First-principles data

orthorhombic TiNiSi, (001) surface, 10.5 Å film; PBEsol; N(E) within ~0.2 eV of EF 0.838 states/eV per atom
Ba2AgAuBi2 (P-6m2), (11-20) surface, 7.5 Å film; PBEsol (remark: doubtful: it includes the strain energy of another functional's geometry); γ_surf 0.77 J/m2
Nb5Te4 (I4/m), (001) surface, 7.3 Å film; PBEsol; E_vac − EF 4.19 eV
alumotantite (AlTaO4); r2SCAN; unit cell dimension a 4.476 angstrom; lattice parameter b 11.29 angstrom; c lattice constant 4.762 angstrom; vs lab value: a = 4.473, b = 11.308, c = 4.775 Å (diffraction, on the paper's own axes)
ZnSnAsP (Cc); PBEsol; ΔEf -0.17 eV per atom
LaYCl6 (P-6), neutral O interstitial, 24-atom cell, from the pure elements; AM05 (remark: doubtful: it includes the strain energy of another functional's geometry); energy of formation 0.70 eV
TaC, (110) film, about 10 Å thick, with Zr for the outermost Ta; PBE; N(E) within ~0.2 eV of EF 0.342 states/eV per atom
ThCr2Si2-type BaNi2As2, (100) surface, 6.2 Å film; PBEsol; E_vac − EF 3.11 eV